Formula; Space group; System; Method; Computed bandgap energy [eV]; experiment
monoclinic Ge3SeTe2; C2/c; -; HSE06; 0.49; -
orthorhombic stannic oxide (SnO2); Pnma; at the lattice parameters of PbO2; PBEsol; 0.31; SnO2 (P42/mnm): band gap 3.5 eV (n-type electrode)
VPd2Pt; P4/mmm; -; WC; 0.00; -
trigonal SrErAu2Ga2; P-3m1; -; HSE06; 0.00; -
rhombohedral indium monotelluride (InTe); R3m; -1.5% isotropic strain within the (0001) plane; r²SCAN+D3(BJ); 0.87; unstrained InTe (I4/mcm): band gap 0.22 eV (polycrystal, optical absorption)
tetragonal CaCdYZn; P4mm; -; LAK; 0.00; -
monoclinic La2Ag3Al; Cm; -; HSE06; 0.00; -
cubic MgNbCu4; F-43m; -; PBEsol+SOC; 0.00; -